Calculated properties

Ba2RbP5O15 (Pc)
functional: r²SCAN+D4
lattice constant a: 8.672 Å
lattice constant b: 7.296 Å
lattice constant c: 13.853 Å
cell angle β: 128.43 degrees

cubic perovskite potassium manganese fluoride
functional: HSE06+D3
isotropic shear modulus: 32.0 GPa
isotropic Young's modulus: 83.5 GPa
isotropic Poisson's ratio: 0.302
elastic constant C11: 130 GPa
elastic constant C12: 40.8 GPa
elastic constant C13: 40.8 GPa
experimental value: shear modulus = 30.96 GPa (perovskite, single crystal, 298 K, Hill average of single-crystal constants, ultrasonic pulse), Poisson's ratio = 0.294 (cubic perovskite, 298 K, Hill average of single-crystal elastic constants, ultrasonic pulse), C11 = 114.6 GPa (cubic, single crystal, Brillouin scattering), C12 = 39.7 GPa (perovskite, 293 K, sound velocity)

triclinic copper tungstate (P-1), on the r2SCAN+U structure
functional: G0W0@r²SCAN+U
calculated band gap: 3.6 eV
experimental value: band gap = 2.3 eV

Zn2P2S6 (zinc phosphorus trisulfide) (C2/m), on the r2SCAN+rVV10 structure
functional: QSGW with the vertex
calculated band gap: 3.7 eV
experimental value: optical gap = 3.4 eV

hexagonal Laves phase Os2Sc
functional: MACE-MPA-0 (a learned potential that was trained on PBE), at its own relaxed structure and not DFT's
formation energy: -0.4 eV/atom

Sn3Sc5 (P63/mcm)
functional: HSE06
net magnetic moment: 0.0 μB/atom

CsCl-type MgLa
functional: revTPSS
formation energy: -0.1 eV/atom
experimental value: formation enthalpy = -24.3 kJ/mol (β-brass type, 292 K)

hexagonal perovskite Nb4Ba5O15
functional: PBE0
lattice constant a: 5.792 Å
lattice constant c: 11.812 Å
experimental value: a = 5.79, c = 11.75 Å (Ba5Ta4O15 type)

PtSe2 (platinum diselenide) (P-3m1)
functional: optB88-vdW
remark: the same as without the splitting, since it is a metal in optB88-vdW
highest phonon at Γ with LO-TO splitting: 211 cm⁻¹

melilite-type dicalcium magnesium disilicate
functional: RPBE
lattice constant a: 7.990 Å
lattice constant c: 5.132 Å
experimental value: a = 7.835, c = 5.01 Å (akermanite, single crystal, X-ray diffraction)

In3Lu5 (P63/mcm)
functional: B3LYP
formation energy: -0.4 eV/atom

antifluorite diberyllium boride
functional: SCAN
volume: 8 Å³/atom
experimental value: volume = 8.49 Å³/atom (diffraction)